Calculated properties

crystal	space group	case	method	remark	V/N [Å³ per atom]	expt.
Li4AgBr5	I4/mmm, no. 139	-	DFT-PBE	-	22.2	-
TaNb3As2Bi2	Pmm2, no. 25	+4.5% [001] uniaxial strain	DFT (LDA)	-	20.0	-
Si4C3Ge	P6_3mc, no. 186	-4.5% [0001] uniaxial strain	SCAN	-	12.2	-
LiBaBi	P-6m2	-	DFT (LDA)	-	31.4	-
zinc-blende CuCl	-	initial structure: zinc blende	PBE+D3(BJ)+U	-	19.2	volume = 19.90 Å³/atom (diffraction)
L12 FePd3	-	(110) in-plane biaxial strain of +0.8%	MACE-MPA-0 (machine-learned potential)	-	15.0	-
YRuBi	F-43m, no. 216	-	DFT-PBEsol	-	23.7	-
monoclinic ZrO2	P21/c	-	SevenNet-0 (machine-learned potential)	-	12.2	volume = 11.73 Å³/atom (298 K, diffraction)
MoRu2IrO8	Imm2, no. 44	at a pressure of 10 GPa	CHGNet 0.3.0 (machine-learned potential)	doubtful: it relaxed to a cell whose proportions differ from the given one's by over 8%	10.7	-
MnBr2	C2/m, no. 12	-	DFT (LDA)	-	24.5	-
SnSi5Ge6	P3m1, no. 156	(0001) in-plane biaxial strain of +3%	DFT-r2SCAN	-	23.7	-
TaPt3Se8	P2/m, no. 10	(100) in-plane biaxial strain of +3.6%	PBE+D3(BJ)	-	21.4	-
Mg2Zn3SeTe4	R3m	-	PET-OMAD-S+D3(BJ) (machine-learned potential)	-	27.7	-
Heusler MnNi2Ge	Fm-3m, no. 225	at a pressure of 7.5 GPa	DFT (LDA)	-	10.9	-
ScAgO3	P6_3cm, no. 185	at a pressure of 2 GPa	PET-OMAD-S (machine-learned potential)	-	12.0	-
SnGeSi6	Pm, no. 6	-	DFT-PBEsol	-	21.9	-
W2MoO9	Cmmm, no. 65	(001) in-plane biaxial strain of +2.25%	DFT-PBE	-	16.0	-
Sc2GaAlO6	R3, no. 146	-	SevenNet-l3i5 (machine-learned potential)	-	10.6	-
MnCoNi	P3m1, no. 156	-	MEAM (force field)	-	11.4	-
h-WO3	P6/mmm, no. 191	-	DFT-PBEsol	-	15.1	volume = 14.99 Å³/atom (diffraction)
BaSr2V2O6	C2/m, no. 12	-	PBE+U	-	15.2	-
KLi2BN2	I4/mmm, no. 139	(110) in-plane biaxial strain of +1%	DFT (LDA)	-	11.2	-
W3Al	Pm-3n	-	EAM (force field)	-	16.8	-
CaMgTa2N4	I-4m2, no. 119	(001) in-plane biaxial strain of -0.75%	PET-OMat-S (machine-learned potential)	-	11.1	-